Calculated properties

- rutile vanadium(IV) oxide(100) surface, 9.1 Å thin film: DFT-PBEsol WF 5.71 eV [experimental value: VO2 (P21/c): work function 4.81 eV]
- 1T'-molybdenum(IV) telluride, 2D slab, 2-layer slab: r2SCAN+rVV10 WF 4.60 eV [experimental value: MoTe2 (1T' (monoclinic), P21/m): work function 4.5 eV (film, UPS)]
- NbMo(100) surface (space group Cmmm), 8.1 Å thin film: DFT-PBE WF 3.73 eV
- MnP-type platinum monosilicide(010) surface, 3.6 Å thin film: DFT (LDA) WF 5.18 eV [experimental value: PtSi (Pnma): work function 5.4 eV (300 K)]
- Mg2Cu2SnSb(100) surface (space group Pmn21), 6.5 Å thin film: vdW-DF-cx WF 3.93 eV
- WGeSi(100) surface (space group I4mm), 4.9 Å thin film: DFT-PBE WF 4.71 eV
- rock-salt vanadium(IV) carbide(001) surface, 10.3 Å thin film: DFT-r2SCAN WF 4.23 eV [experimental value: VC (Fm-3m): work function 3.85 eV (298 K)]
- CoCuSn2(10-10) surface (space group P-3m1), 13.8 Å thin film: DFT-PBEsol WF 4.30 eV
- delafossite CuInO2 (space group R-3m), (10-10) surface, 3.9 Å film: revPBE+D3(BJ) WF 5.50 eV
- Ti3CN2(001) surface (space group Immm), 13.5 Å thin film: DFT-PBEsol WF 2.99 eV
- B2 cobalt monoaluminide(110) surface, 12.1 Å thin film: DFT-PBEsol WF 4.95 eV
- HfWNi4, film, in (100) orientation,, film thickness ca. 8 Å, Miller indices {001} referred to the underlying tetragonal lattice: DFT-PBEsol WF 4.98 eV
- PtPdSi(100) surface (space group I-4m2), 6.0 Å thin film: DFT-r2SCAN (remark: doubtful) WF 4.91 eV
- TlGaSeTe (space group P-3m1), 2D slab, layer number N = 1: PBE+D3(BJ) (remark: doubtful) WF 4.74 eV
- Nb2W(001) surface (space group Fmmm), 20.6 Å thin film: DFT-PBEsol WF 4.57 eV
- B20 NiSi (space group P213), (001) surface, 8.9 Å film: PW91 WF 4.62 eV [experimental value: NiSi (Pnma): work function 4.82 eV]
- FeTeS(010) surface (space group Pmn21), 9.7 Å thin film: DFT-PBE (remark: doubtful) WF 4.99 eV
- HfTiN(010) surface (space group Cmmm), 11.2 Å thin film: r2SCAN+rVV10 WF 3.68 eV
- carborundum(10-10) surface (space group P63/mmc), 7.4 Å thin film: DFT-PBEsol WF 6.07 eV [experimental value: SiC (phase not stated): work function 3.5 eV (effective Richardson value, thermionic emission)]
- InCu3O2(100) surface (space group P2), 13.7 Å thin film: PBE+U WF 3.90 eV
- MoReS4 (space group Pmma), 2D slab, layer number N = 1: rev-vdW-DF2 WF 4.48 eV
- Mo2TeSe3, 2D slab: DFT-PBEsol (remark: doubtful) WF 4.72 eV
- metallic silver(001) surface (space group Fm-3m), 12.2 Å thin film: DFT (LDA) WF 4.67 eV [experimental value: work function 4.64 eV (fcc, single crystal, (001) face)]
- Y2In(10-10) surface (space group P63/mmc), 13.8 Å thin film: DFT-PBEsol WF 3.56 eV